Calculated properties

Task: estimate the HSE06 result for Fr4NaCl5 (R-3m).
Answer: computed band gap 5.43 eV

Q: What does HSE06 give for Mg2InPN4 (Pmn21)?
A: The computed band gap is 3.21 eV.

Task: estimate the HSE06 result for thulia (C2/m) (remark: 4f levels left out).
Answer: computed band gap 5.77 eV
When Tm2O3 (Ia-3) is measured, the band gap is 5.4 eV (optical edge).

Task: estimate the HSE06 result for K₂Cu₂TiTe₄ (C222).
Answer: computed band gap 1.35 eV

Q: What does HSE06 give for SrEuI₄ (P2/m)?
A: The computed band gap is 3.20 eV.

Task: estimate the HSE06 result for MnV₃Se₆ (R3).
Answer: computed band gap 0.00 eV

Task: estimate the HSE06 result for Zn₂AlCr₃Se₈ (R-3m).
Answer: computed band gap 1.84 eV

Q: What does r²SCAN give for CaRuPF (P4/nmm)?
A: The computed band gap is 0.00 eV.

Task: estimate the HSE06 result for K₄Np₃HfS₈ (R-3m).
Answer: computed band gap 0.00 eV

Q: What does r²SCAN give for TlVO(SO₄)₂ (P2₁2₁2₁)?
A: The computed band gap is 1.77 eV.

Task: estimate the HSE06 result for barium zirconium selenide (Pnma).
Answer: computed band gap 1.36 eV

Q: What does HSE06 give for Rb₅Nb₂S₄Cl₉ (Immm)?
A: The computed band gap is 2.62 eV.